First-principles data

Q: What does DFT (PBE) give for Ti₃Sn (space group No. 221) (uniaxial strain ε = -0.75% along [001])?
A: The computed band gap is 0.0 eV.

Task: estimate the HSE06 hybrid DFT result for Ge₄SSeTe₂ (space group No. 6) (-0.5% equibiaxial strain in (010)).
Answer: computed band gap 0.3 eV

Q: What does DFT (PBEsol) give for HfPtSi (space group F-43m)?
A: The computed band gap is 1.3 eV.

Task: estimate the HSE06@PBE result for TaNbO5 (space group Pmn21) (-3% biaxial strain in the (001) plane).
Answer: computed band gap 3.8 eV

Task: estimate the HSE06@PBE result for InGa3Se2S2 (space group P3m1).
Answer: computed band gap 1.7 eV

Task: estimate the HSE06 hybrid DFT result for tetragonal lead titanate (space group No. 99).
Answer: computed band gap 2.7 eV

Task: estimate the DFT (PBEsol) result for Re2AgAl (space group P4/mmm).
Answer: computed band gap 0.0 eV

Task: estimate the HSE06 hybrid DFT result for an isolated sheet of vanadium(III) oxybromide (strained +1.5% along both in-plane axes).
Answer: computed band gap 2.5 eV

Task: estimate the HSEsol result for CuPt-ordered Ga₂PAs (lattice parameters set to Al₂PAs values).
Answer: computed band gap 1.5 eV
In the lab, unstrained Ga2PAs (alloy, F-43m) shows a band gap of 2.0 eV (300 K).

Task: estimate the SCAN result for β-MgPd₃ (space group No. 221).
Answer: computed band gap 0.0 eV

Q: What does MS2 give for bismuth oxyselenide (space group No. 139)?
A: The computed band gap is 0.6 eV.

Task: estimate the DFT (PBEsol) result for Na₄Br₃Cl (space group No. 221) (at 1.5 GPa).
Answer: computed band gap 4.4 eV

Q: What does HSE06@PBE give for AlInGa₂As₄ (space group No. 115)?
A: The computed band gap is 1.1 eV.

Task: estimate the HSE06 hybrid DFT result for RuSbAs (space group No. 31) (-1% equibiaxial strain in (010)).
Answer: computed band gap 0.7 eV

Q: What does GW (G0W0@PBEsol) give for CaBe2As2 (space group P-3m1) (-1% uniaxial strain along [0001])?
A: The computed band gap is 1.4 eV.

Q: What does GW (G0W0@PBEsol) give for Sc₂InN₃ (space group No. 139)?
A: The computed band gap is 1.6 eV.

Q: What does PBE+D3 give for MgZnO₂ (space group No. 156) (ordering with P3m1 symmetry, 50% of pairs unlike)?
A: The computed band gap is 1.8 eV.
Experimentally, Mg0.5Zn0.5O (alloy) has a band gap of 4.5 eV (film, metastable solid solution).

Task: estimate the HSE06@PBE result for Al2PAs (space group R3m) (-1.5% biaxial strain in the (0001) plane).
Answer: computed band gap 2.0 eV

Q: What does DFT (PBE) give for HfZrTi₂Si₂Ge₂ (space group No. 6) (ε_biax = -3% in the (100) plane, all other strains zero)?
A: The computed band gap is 0.0 eV.

Q: What does DFT (PBE) give for Mg₃ZnO₄ (space group No. 12)?
A: The computed band gap is 3.3 eV.

Q: What does PBE0@PBE give for KO3Br (space group R3m)?
A: The computed band gap is 6.3 eV.

Task: estimate the AM05 result for Ni4SiGe3 (space group Pm) (+2% uniaxial strain along [001]).
Answer: computed band gap 0.0 eV

Q: What does HSE06 hybrid DFT give for Ge₉Si (space group No. 119) (-2.4% equibiaxial strain in (001)) (remark: doubtful: the k-mesh, or the interpolation on it, may be too coarse)?
A: The computed band gap is 0.9 eV.

Q: What does WC give for LiCaAuAl (space group No. 216)?
A: The computed band gap is 0.0 eV.

Q: What does r2SCANh give for chalcopyrite ZnSnAs2 (space group I-42d)?
A: The computed band gap is 0.6 eV.
When it is measured, the band gap is 0.7 eV.

Q: What does HSE06@PBE give for zirconium disulfide (space group No. 137)?
A: The computed band gap is 1.9 eV.
Experiment gives ZrS2 (P-3m1) a band gap of 1.78 eV (single crystal, optical absorption).

Task: estimate the GW (G0W0@PBE) result for ScYO₃ (space group No. 156) (at 10 GPa).
Answer: computed band gap 5.8 eV
In experiments on ScYO3 (amorphous), the band gap is 6.0 eV (film).

Q: What does HSE06@PBE give for B1 aluminum nitride (ε_biax = +2% in the (111) plane, all other strains zero)?
A: The computed band gap is 5.4 eV.
Experiment gives unstrained AlN (wurtzite, P63mc) a band gap of 6.02 eV (298 K).

Q: What does HSE06 hybrid DFT give for HfTi3O8 (space group C2/m) (+2.4% shear strain between [001] and [010])?
A: The computed band gap is 3.4 eV.

Task: estimate the GW (G0W0@PBE) result for InGa₂P₂As (space group No. 156).
Answer: computed band gap 0.6 eV

Task: estimate the DFT (PBE) result for InGaS₃ (space group No. 148).
Answer: computed band gap 0.2 eV
In experiments on InGaS3 (P61), the band gap is 2.73 eV (imaging spectroscopic ellipsometry).

Task: estimate the rev-vdW-DF2 result for tungsten diselenide (space group No. 194) (lattice parameters set to WS₂ values).
Answer: computed band gap 0.6 eV
When unstrained WSe2 (layer-type, P63/mmc) is measured, the band gap is 1.2 eV.